Compound  Space group  Theory  Result  experiment
potassium copper vanadium selenide K2CuVSe4  Fddd  r²SCAN  density-of-states mass of the electrons 2.436 mₑ; electron mass in the lightest direction 1.41 mₑ; electron mass in the heaviest direction 7.01 mₑ; electrons' distance to the next band at their edge 0.06 eV; density-of-states mass of the holes 2.098 mₑ; hole mass in the lightest direction 0.795 mₑ  -
potassium yttrium telluride KYTe2  R-3m  r2SCAN+rVV10  density-of-states mass of the electrons 1.40 mₑ; electron mass in the lightest direction 0.43 mₑ; electron mass in the heaviest direction 0.75 mₑ; electrons' distance to the next band at their edge 2.11 eV; density-of-states mass of the holes 1.04 mₑ; hole mass in the lightest direction 0.38 mₑ  -
rubidium beryllium arsenide RbBeAs  P6_3/mmc  r2SCAN+rVV10  density-of-states mass of the electrons 0.923 mₑ; electron mass in the lightest direction 0.344 mₑ; electron mass in the heaviest direction 0.513 mₑ; electrons' distance to the next band at their edge 1.31 eV; density-of-states mass of the holes 1.559 mₑ; hole mass in the lightest direction 0.362 mₑ  -
sodium niobium nitride NaNbN2  Fd-3m  r2SCAN+rVV10  density-of-states mass of the electrons 0.23 mₑ; electron mass in the lightest direction 0.16 mₑ; electron mass in the heaviest direction 0.16 mₑ; electrons' distance to the next band at their edge 0.00 eV; density-of-states mass of the holes 4.44 mₑ; hole mass in the lightest direction 1.23 mₑ  -
Ge3B2O6  R-3c  r2SCAN+rVV10  density-of-states mass of the electrons 10.05 mₑ; electron mass in the lightest direction 2.18 mₑ; electron mass in the heaviest direction 7.15 mₑ; electrons' distance to the next band at their edge 0.03 eV; density-of-states mass of the holes 11.59 mₑ; hole mass in the lightest direction 2.33 mₑ  -
Sr2MgTeO6  I4/m  r²SCAN  density-of-states mass of the electrons 0.44 mₑ; electron mass in the lightest direction 0.43 mₑ; electron mass in the heaviest direction 0.47 mₑ; electrons' distance to the next band at their edge 2.66 eV; density-of-states mass of the holes 7.09 mₑ; hole mass in the lightest direction 1.15 mₑ  -
AuTeI  P21/c  r2SCAN+rVV10  density-of-states mass of the electrons 0.69 mₑ; electron mass in the lightest direction 0.30 mₑ; electron mass in the heaviest direction 1.74 mₑ; electrons' distance to the next band at their edge 0.39 eV; density-of-states mass of the holes 4.68 mₑ; hole mass in the lightest direction 0.64 mₑ  -
rock-salt YN  -  r2SCAN+rVV10  density-of-states mass of the electrons 0.63 mₑ; electron mass in the lightest direction 0.22 mₑ; electron mass in the heaviest direction 0.22 mₑ; electrons' distance to the next band at their edge 5.00 eV; density-of-states mass of the holes 1.28 mₑ; hole mass in the lightest direction 0.50 mₑ  -
orthorhombic MgLiN  -  r²SCAN  density-of-states mass of the electrons 0.57 mₑ; electron mass in the lightest direction 0.35 mₑ; electron mass in the heaviest direction 0.45 mₑ; electrons' distance to the next band at their edge 0.04 eV; density-of-states mass of the holes 3.04 mₑ; hole mass in the lightest direction 0.84 mₑ  -
CaKI2Br  Cmcm  r2SCAN+rVV10  density-of-states mass of the electrons 0.75 mₑ; electron mass in the lightest direction 0.36 mₑ; electron mass in the heaviest direction 1.67 mₑ; electrons' distance to the next band at their edge 0.35 eV; density-of-states mass of the holes 1.40 mₑ; hole mass in the lightest direction 1.07 mₑ  -
Si12O23  P1  r²SCAN  density-of-states mass of the electrons 1.05 mₑ; electron mass in the lightest direction 0.84 mₑ; electron mass in the heaviest direction 1.66 mₑ; electrons' distance to the next band at their edge 0.54 eV; density-of-states mass of the holes 10.81 mₑ; hole mass in the lightest direction 3.45 mₑ  -
mercury indium selenide HgIn2Se4  Pc  r2SCAN+rVV10  density-of-states mass of the electrons 0.12 mₑ; electron mass in the lightest direction 0.11 mₑ; electron mass in the heaviest direction 0.14 mₑ; electrons' distance to the next band at their edge 0.92 eV; density-of-states mass of the holes 1.42 mₑ; hole mass in the lightest direction 1.10 mₑ  -
SiPCl  R3m  r2SCAN+rVV10  density-of-states mass of the electrons 2.10 mₑ; electron mass in the lightest direction 0.23 mₑ; electron mass in the heaviest direction 2.84 mₑ; electrons' distance to the next band at their edge 0.51 eV; density-of-states mass of the holes 2.43 mₑ; hole mass in the lightest direction 0.46 mₑ  -
InSeCl  P3m1  r2SCAN+rVV10  density-of-states mass of the electrons 0.24 mₑ; electron mass in the lightest direction 0.19 mₑ; electron mass in the heaviest direction 0.39 mₑ; electrons' distance to the next band at their edge 3.56 eV; density-of-states mass of the holes 2.69 mₑ; hole mass in the lightest direction 1.49 mₑ  -
antifluorite Rb2O  -  r²SCAN  density-of-states mass of the electrons 0.37 mₑ; electron mass in the lightest direction 0.37 mₑ; electron mass in the heaviest direction 0.37 mₑ; electrons' distance to the next band at their edge 3.16 eV; density-of-states mass of the holes 15.16 mₑ; hole mass in the lightest direction 4.33 mₑ  -
Tl3SbS3  R3m  r2SCAN+rVV10  density-of-states mass of the electrons 1.75 mₑ; electron mass in the lightest direction 0.65 mₑ; electron mass in the heaviest direction 0.82 mₑ; electrons' distance to the next band at their edge 1.45 eV; density-of-states mass of the holes 2.18 mₑ; hole mass in the lightest direction 0.69 mₑ  electron mass 0.12 m_e (10 K, from exciton line shapes in wavelength-modulated reflection), hole mass 0.196 m_e (light holes, 10 K, from exciton line shapes in wavelength-modulated reflection)
Tl4SeCl2  I-42d  r2SCAN+rVV10  density-of-states mass of the electrons 0.81 mₑ; electron mass in the lightest direction 0.31 mₑ; electron mass in the heaviest direction 0.36 mₑ; electrons' distance to the next band at their edge 0.81 eV; density-of-states mass of the holes 2.13 mₑ; hole mass in the lightest direction 0.64 mₑ  -
lithium barium arsenide LiBaAs  P-6m2  r2SCAN+rVV10  density-of-states mass of the electrons 0.29 mₑ; electron mass in the lightest direction 0.10 mₑ; electron mass in the heaviest direction 0.56 mₑ; electrons' distance to the next band at their edge 1.70 eV; density-of-states mass of the holes 0.57 mₑ; hole mass in the lightest direction 0.11 mₑ  -
zinc-blende ZnSe  F-43m  r²SCAN  density-of-states mass of the electrons 0.126 mₑ; electron mass in the lightest direction 0.131 mₑ; electron mass in the heaviest direction 0.131 mₑ; electrons' distance to the next band at their edge 4.54 eV; density-of-states mass of the holes 2.012 mₑ; hole mass in the lightest direction 0.669 mₑ  electron mass 0.17 m_e, hole mass 0.6 m_e (zincblende, 300 K)
Rb2AgAuBr6  C2/m  r2SCAN+rVV10  density-of-states mass of the electrons 1.32 mₑ; electron mass in the lightest direction 0.19 mₑ; electrons' distance to the next band at their edge 3.62 eV; density-of-states mass of the holes 1.45 mₑ; hole mass in the lightest direction 0.41 mₑ; hole mass in the heaviest direction 0.63 mₑ  -
LaTeCl  P4/nmm  r2SCAN+rVV10  density-of-states mass of the electrons 0.47 mₑ; electron mass in the lightest direction 0.35 mₑ; electron mass in the heaviest direction 0.87 mₑ; electrons' distance to the next band at their edge 1.16 eV; density-of-states mass of the holes 1.18 mₑ; hole mass in the lightest direction 0.63 mₑ  -
half-Heusler BiNiY  F-43m  r2SCAN+rVV10  density-of-states mass of the electrons 2.67 mₑ; electron mass in the lightest direction 0.62 mₑ; electron mass in the heaviest direction 0.62 mₑ; electrons' distance to the next band at their edge 2.18 eV; density-of-states mass of the holes 0.85 mₑ; hole mass in the lightest direction 0.28 mₑ  hole mass 0.4 m_e (powder, 300 K, density-of-states mass from Seebeck and Hall data)
anti-Ruddlesden–Popper Bi2Ca4O  -  r2SCAN+rVV10  density-of-states mass of the electrons 0.32 mₑ; electron mass in the lightest direction 0.19 mₑ; electron mass in the heaviest direction 1.08 mₑ; electrons' distance to the next band at their edge 0.42 eV; density-of-states mass of the holes 0.69 mₑ; hole mass in the lightest direction 0.31 mₑ  -
NiCr2S4  C2/m  r²SCAN  density-of-states mass of the electrons 1.81 mₑ; electron mass in the lightest direction 1.03 mₑ; electron mass in the heaviest direction 3.19 mₑ; electrons' distance to the next band at their edge 0.36 eV; density-of-states mass of the holes 1.93 mₑ; hole mass in the lightest direction 0.62 mₑ  -
Re4Se3S5  P1  r2SCAN+rVV10  density-of-states mass of the electrons 1.31 mₑ; electron mass in the lightest direction 0.51 mₑ; electron mass in the heaviest direction 6.23 mₑ; electrons' distance to the next band at their edge 0.81 eV; density-of-states mass of the holes 2.33 mₑ; hole mass in the lightest direction 0.90 mₑ  -
NbS2Br2  P-1  r2SCAN+rVV10  density-of-states mass of the electrons 2.95 mₑ; electron mass in the lightest direction 0.71 mₑ; electron mass in the heaviest direction 14.3 mₑ; electrons' distance to the next band at their edge 0.63 eV; density-of-states mass of the holes 5.02 mₑ; hole mass in the lightest direction 1.34 mₑ  -
Ag2RaGeSe4  I222  r2SCAN+rVV10  density-of-states mass of the electrons 0.50 mₑ; electron mass in the lightest direction 0.38 mₑ; electron mass in the heaviest direction 0.48 mₑ; electrons' distance to the next band at their edge 1.98 eV; density-of-states mass of the holes 0.40 mₑ; hole mass in the lightest direction 0.33 mₑ  -
Cu4SBr2  P2_1  r2SCAN+D4  density-of-states mass of the electrons 0.28 mₑ; electrons' least distance to the next band, among the states near their edge 0.52 eV; electron mass in the lightest direction 0.24 mₑ; electron mass in the heaviest direction 0.34 mₑ; electrons' distance to the next band at their edge 0.62 eV; density-of-states mass of the holes 4.98 mₑ  -
Li10Hf2MoN8  P21/m  r²SCAN  density-of-states mass of the electrons 6.17 mₑ; electron mass in the lightest direction 2.72 mₑ; electron mass in the heaviest direction 19.7 mₑ; electrons' distance to the next band at their edge 0.36 eV; density-of-states mass of the holes 1.66 mₑ; hole mass in the lightest direction 0.37 mₑ  -
Be2ZnI4Cl2  Ibam  r2SCAN+rVV10  density-of-states mass of the electrons 1.21 mₑ; electron mass in the lightest direction 0.72 mₑ; electron mass in the heaviest direction 1.75 mₑ; electrons' distance to the next band at their edge 0.66 eV; density-of-states mass of the holes 6.58 mₑ; hole mass in the lightest direction 0.92 mₑ  -
KTe2O6  C2/m  r²SCAN  density-of-states mass of the electrons 1.21 mₑ; electron mass in the lightest direction 0.92 mₑ; electron mass in the heaviest direction 1.85 mₑ; electrons' distance to the next band at their edge 0.91 eV; density-of-states mass of the holes 6.65 mₑ; hole mass in the lightest direction 2.97 mₑ  -
In3SeS2  Cm  r2SCAN+rVV10  density-of-states mass of the electrons 0.16 mₑ; electron mass in the lightest direction 0.14 mₑ; electron mass in the heaviest direction 0.19 mₑ; electrons' distance to the next band at their edge 1.02 eV; density-of-states mass of the holes 0.81 mₑ; hole mass in the lightest direction 0.15 mₑ  -